DFT results

InTe-II, pressurized to 2 GPa by DFT (PBEsol) → DOS within ~0.2 eV of EF 0.435 states/eV per atom, mean Fermi speed 10.58 10⁵ m/s, Drude plasma energy ħω_p averaged over directions 7.133 eV, direction-averaged resistivity scaling figure of merit (ρ0λ) 11.33 10⁻¹⁶ Ω m²
Au2S in Pn-3m, +1% biaxial strain in the (001) plane by r2SCAN meta-GGA → volume 25 Å3/atom; vs expt.: unstrained Au2S (Pn-3m): volume 21.09 Å³/atom (diffraction)
zincblende ZnO, uniaxially strained by -1.5% along [111] by PBEsol on HSE06 bands + spin-orbit coupling → mean mobility of electrons over crystal directions at 300 K 305.3 cm2/V·s, longitudinal electron mobility (parallel to stress, 300 K) 292.9 cm2/V·s, μn (⊥ stress, avg., 300 K) 311.4 cm2/V·s; vs expt.: unstrained ZnO (adamantine, P63mc): electron mobility 200 cm²/(V s) (300 K, Hall mobility)
NiTa3 in No. 221 by MACE-MPA-0 (machine-learned potential) (remark: without LO-TO splitting) → highest phonon wavenumber at q = 0 (without LO–TO splitting) 122 cm-1
Ga2ScYN4 in No. 99 by PET-OMat-S+D3(BJ) (machine-learned potential) → volume 11 Å3/atom
CuY in No. 166 by DFT (PBE) → DOS within ~0.4 eV of EF 0.717 states/eV per atom
γ-CuBr in F-43m by r2SCAN meta-GGA → volume 23 Å3/atom; vs expt.: volume 23.03 Å³/atom (diffraction)
otavite (CdCO3) by HSE06@PBE → theoretical smallest valence-to-conduction band gap at the same k-point 5.493 eV
bcc Nb, (001)-plane biaxial strain: +0.75% by optB86b-vdW → theoretical E_gap 0.0 eV; vs expt.: unstrained Nb (Im-3m): band gap 0 eV (a metal, no gap)
YGa2 in P6/mmm, -2.25% biaxial strain in the (11-20) plane by r2SCAN meta-GGA → mean Fermi speed 6.720 10⁵ m/s, Drude plasma energy ħω_p averaged over directions 5.031 eV, direction-averaged resistivity scaling figure of merit (ρ0λ) 14.38 10⁻¹⁶ Ω m²
W in Im-3m, -1% biaxial strain in the (001) plane by DFT (PBE) → unscreened plasma frequency along c 7.753 eV, direction-averaged resistivity scaling figure of merit (ρ0λ) 7.999 10⁻¹⁶ Ω m², basal-plane ρλ 7.910 10⁻¹⁶ Ω m², (ρλ)_c 8.185 10⁻¹⁶ Ω m²; vs expt.: W (Im-3m): product of resistivity and mean free path 10.1 10⁻¹⁶ Ω m² (film, by Fuchs' model, Fuchs-Sondheimer fit of resistivity against thickness); unstrained W (Im-3m): plasma energy 6.2 eV (295 K, Drude fit)
rocksalt KCl in No. 225 by PBE0@PBE → theoretical smallest valence-to-conduction band gap at the same k-point 7.325 eV; vs expt.: band gap 8.4 eV (direct)
IrCu in No. 123 by PET-OMAD-S (machine-learned potential) → Voigt–Reuss–Hill shear modulus 81.69 GPa, E_Hill 219.6 GPa, ω_max(Γ) of the simulation cell 243.4 cm-1, enthalpy of mixing ΔH_mix with respect to pure Fm-3m iridium and Fm-3m copper 253.9 meV/atom, Poisson's ratio from the Hill-averaged bulk and shear moduli 0.344, longitudinal sound velocity vl (polycrystalline) 4.559 km/s
sphalerite ZnTe by DFT (PBE) → volume 29 Å3/atom; vs expt.: volume 28.08 Å³/atom (diffraction)
ZnSiN2 in R-3m by PET-OMAD-S (machine-learned potential) → elastic stiffness constant C44 60.72 GPa, Poisson's ratio from the Hill-averaged bulk and shear moduli 0.298, longitudinal sound velocity vl (polycrystalline) 8.420 km/s, speed of sound (shear waves, polycrystal) 4.519 km/s, Debye temperature (elastic) 735.9 K
SrBr2 in No. 225, cell parameters taken from SrCl2 by PBE0@PBE → theoretical smallest valence-to-conduction band gap at the same k-point 6.103 eV
Al2GaN2As in No. 119 by PET-MAD-S 1.6 (machine-learned potential) → volume 14 Å3/atom
rutile-type SiO2, uniaxially strained by -2.4% along [110] by DFT (PBEsol) (remark: without LO-TO splitting) → highest phonon wavenumber at q = 0 (without LO–TO splitting) 959 cm-1; vs expt.: unstrained SiO2 (P42/mnm): highest zone-centre phonon 966.2 cm⁻¹ (Raman)
fluorite-type Ga2Pt, pressurized to 2 GPa by DFT (PBEsol) → room-temperature resistivity 11 μΩ·cm; vs expt.: Ga2Pt (Fm-3m) at ambient pressure: resistivity 19.05 μΩ cm (single crystal, 293 K, four-probe)
Al2GaSbAs2 in No. 119 by PW91 → directionally averaged hole effective mass (harmonic mean) 0.152 m_0
L12 Al3Sc, pressurized to 5 GPa by DFT-LDA → DOS within ~0.2 eV of EF 0.294 states/eV per atom, mean Fermi speed 7.933 10⁵ m/s
hexagonal delafossite ScCuO2 by r2SCAN meta-GGA → theoretical E_gap 2.6 eV; vs expt.: ScCuO2 (phase not stated): optical gap 3.3 eV
wurtzite ZnS in No. 186 by DFT (PBEsol) → elastic stiffness constant C33 150.7 GPa, elastic stiffness constant C44 28.37 GPa, Poisson's ratio from the Hill-averaged bulk and shear moduli 0.313, longitudinal sound velocity vl (polycrystalline) 5.430 km/s, speed of sound (shear waves, polycrystal) 2.834 km/s, Debye temperature (elastic) 352.7 K; vs expt.: C33 140 GPa (single crystal, ultrasonic), C44 28.6 GPa, Poisson's ratio 0.31 (single crystal); ZnS (phase not stated): Debye temperature 336 K (from elastic constants extrapolated to 0 K); ZnS (sphalerite, F-43m): longitudinal speed of sound 5.38 km/s (isotropic polycrystal average), transverse speed of sound 2.56 km/s
Al5Mg3 in No. 38 by DFT (PBEsol) → K0 60 GPa
L12 Pt3In in Pm-3m by r2SCAN meta-GGA → room-temperature resistivity 21 μΩ·cm
RuWSi in No. 216 by r2SCAN meta-GGA → enthalpy of formation -0.2 eV/atom
rocksalt ScAs by DFT-LDA → K0 100 GPa
AlB2-type TiB2 by DFT (PBEsol) → K0 265 GPa; vs expt.: bulk modulus 260 GPa (powder, high-pressure X-ray diffraction)
ScP in No. 225, cell parameters taken from ScAs by DFT (PBEsol) → mean NN distance 2.708 Å, average of the 6 shortest interatomic distances from the P site 2.708 Å
AlRu2Ta in No. 123 by r2SCAN meta-GGA → lowest q = 0 optical phonon frequency ν_opt (minus sign if imaginary) 142.0 cm-1, basal-plane ρe-ph at 300 K 8.498 μΩ·cm, phonon-limited resistivity along the c axis at 300 K 23.16 μΩ·cm, λe-ph 0.181, average distance an electron travels between collisions at 300 K 38.81 nm
AlBN2 in R3m by DFT (PBEsol) → theoretical smallest valence-to-conduction band gap at the same k-point 3.815 eV
AlBP2 in No. 115 by PBEsol on HSE06 bands + spin-orbit coupling → mean mobility of electrons over crystal directions at 300 K 250.1 cm2/V·s, basal-plane component of the electron mobility tensor at 300 K 220.1 cm2/V·s, μn (∥ c, T = 300 K) 310.3 cm2/V·s, longitudinal electron mobility (parallel to stress, 300 K) 220.1 cm2/V·s, μn (⊥ stress, avg., 300 K) 265.2 cm2/V·s, in-plane (ab) hole mobility at 300 K 405.0 cm2/V·s